With mBEEF, we obtain for hexagonal Fe3Ge (spins parallel) an average volume per atom of 12 Å^3/atom. Experiment gives Fe3Ge (P63/mmc) a volume of 12.21 Å³/atom (diffraction).
Calculations on PdInF6 [#13] with PET-MAD-S 1.6 (machine-learned potential) yield an average volume per atom of 14 Å^3/atom.
Calculations on SrO2 [I4/mmm] (-1% uniaxial strain along [100]) with MACE-MPA-0 (machine-learned potential) yield an average volume per atom of 15 Å^3/atom. As measured, unstrained SrO2 (I4/mmm) has a volume of 13.76 Å³/atom (diffraction).
With r²SCAN+D3(BJ), we obtain for WS2 [P-6m2] an average volume per atom of 20 Å^3/atom. When WS2 (R3m) is measured, the volume is 17.74 Å³/atom (diffraction).
Calculations on HfZr2Se6 [P-31c] (-1% biaxial strain in the (0001) plane) with rev-vdW-DF2 yield an average volume per atom of 25 Å^3/atom.
Calculations on In8GaSi [P1] with GAM yield an average volume per atom of 25 Å^3/atom.
With r2SCAN, we obtain for Pt5SnSb [P4/mmm] (at 6 GPa) an average volume per atom of 17 Å^3/atom.
Calculations on Sc4Sb2GeP [#164] with HISS yield an average volume per atom of 22 Å^3/atom.
Calculations on C10H18Br2N4S2Sn [P-1] (at 2 GPa) with PET-OMat-S+D3(BJ) (machine-learned potential) yield an average volume per atom of 10 Å^3/atom. In the lab, C10H18Br2N4S2Sn (P-1) at ambient pressure shows a volume of 11.75 Å³/atom (293 K, diffraction).
Calculations on ordered Ge0.9Sn0.1 [#82] (-1.6% biaxial strain in the (001) plane) with GFN1-xTB (tight binding) yield an average volume per atom of 25 Å^3/atom.
Calculations on UCu2Si2 [#139] with PBEsol yield an average volume per atom of 15 Å^3/atom. When it is measured, the volume is 15.75 Å³/atom (diffraction).
Calculations on δ-Pd2Al3 with r2SCAN yield an average volume per atom of 16 Å^3/atom.
Calculations on Cr2TiVN4 [#8] with PET-OMat-S (machine-learned potential) yield an average volume per atom of 9 Å^3/atom.
Calculations on MgCd2Zn2O5 [#8] with BEEF-vdW yield an average volume per atom of 14 Å^3/atom.
With r2SCAN, we obtain for Zr4NbGa3 [#139] an average volume per atom of 19 Å^3/atom.
With LAK, we obtain for FeNi5As [#123] an average volume per atom of 13 Å^3/atom.
With SevenNet-l3i5 (machine-learned potential), we obtain for FeCoPt5 [R3m] an average volume per atom of 14 Å^3/atom.
With PBEsol, we obtain for Pd2Pb [P63/mmc] (+2% biaxial strain in the (0001) plane) an average volume per atom of 18 Å^3/atom.
Calculations on B20 iron monosilicide (at 8 GPa) with LDA yield an average volume per atom of 10 Å^3/atom.
With PBEsol, we obtain for Zr6FeMg5 [#71] an average volume per atom of 21 Å^3/atom.
Calculations on Sn3Te4 [#166] with LDA yield an average volume per atom of 31 Å^3/atom.
Calculations on PuRh2Si2 [#139] (+2% biaxial strain in the (100) plane) with r2SCAN (remark: not the ground state) yield an average volume per atom of 17 Å^3/atom.
With EAM (force field), we obtain for Fe3Pd3Pt2Ni2 [#6] an average volume per atom of 13 Å^3/atom.
Calculations on hexagonal tungsten monocarbide (-0.75% biaxial strain in the (11-20) plane) with PET-MAD-S 1.6 (machine-learned potential) yield an average volume per atom of 10 Å^3/atom. In the lab, unstrained WC (P-6m2) shows a volume of 10.32 Å³/atom (diffraction).